FrLuSe2 (P63/mmc, No. 194)
functional: DFT-PBEsol
mean atomic volume: 30.7 Å3/atom

Ti3RuAl2N2 (P3m1, No. 156)
functional: PET-MAD-S 1.6 (machine-learned potential)
mean atomic volume: 13.0 Å3/atom

Nb3Cu2 (I4/mmm, No. 139)
functional: mBEEF
mean atomic volume: 15.3 Å3/atom

CaCu2GaGe (I4mm, No. 107)
functional: PET-OMat-S (machine-learned potential)
mean atomic volume: 17.9 Å3/atom

MgHfZrPd (P4mm, No. 99)
functional: r2SCAN+SOC
mean atomic volume: 19.9 Å3/atom

ZrVCr4 (F-43m)
functional: DFT-r2SCAN
mean atomic volume: 13.7 Å3/atom

VRuRhPt (Pmmm, No. 47)
functional: DFT (LDA)
mean atomic volume: 13.3 Å3/atom

K2NaLiTe2 (P-4m2)
functional: WC
mean atomic volume: 32.0 Å3/atom

Pd3AgCu2 (P-3m1, No. 164)
functional: MACE-MPA-0 (machine-learned potential)
mean atomic volume: 14.8 Å3/atom

HgZn5Se6 (P3m1, No. 156)
functional: DFT-r2SCAN
mean atomic volume: 23.8 Å3/atom

chalcopyrite CuGaSe2
functional: DFT-HSE06
mean atomic volume: 22.2 Å3/atom
experimental value: volume 21.76 Å³/atom (293 K, diffraction)

Ni2Al (Cmc21, No. 36), at 10 GPa
functional: DFT-HSE06
mean atomic volume: 11.1 Å3/atom

PtSe2Cl6 (P-1, No. 2)
functional: PET-OMat-S+D3(BJ) (machine-learned potential)
mean atomic volume: 26.9 Å3/atom

AlNbO4 (P21/c, No. 14)
functional: DFT-r2SCAN
mean atomic volume: 10.4 Å3/atom

Hf2Si (I4/mcm), -2% uniaxial strain along [110]
functional: TM
mean atomic volume: 18.0 Å3/atom

Ni2AlSi2 (P-3m1)
functional: r2SCAN+rVV10
mean atomic volume: 12.4 Å3/atom

Sn2GeSi (P-4m2), at 2 GPa
functional: SOGGA
mean atomic volume: 26.5 Å3/atom

HgMgZnS3 (Cm, No. 8)
functional: MACE-MPA-0 (machine-learned potential)
mean atomic volume: 23.4 Å3/atom

AlB2PAs2 (Imm2, No. 44), at 10 GPa
functional: DFT-r2SCAN
mean atomic volume: 14.7 Å3/atom

BaIrNiGa (R3m, No. 160)
functional: DFT-PBEsol
mean atomic volume: 21.6 Å3/atom

Ir2CuTa (Fm-3m, No. 225)
functional: r2SCAN+D3(BJ)
mean atomic volume: 14.3 Å3/atom

KScSe2 (R3m, No. 160)
functional: DFT-PBEsol
mean atomic volume: 25.4 Å3/atom

GaAl5N6 (P3m1, No. 156), -2% uniaxial strain along [0001]
functional: PET-OMat-S (machine-learned potential)
mean atomic volume: 10.7 Å3/atom

Ga3AlN2SbP (Cm, No. 8)
functional: DFT-PBEsol
mean atomic volume: 16.7 Å3/atom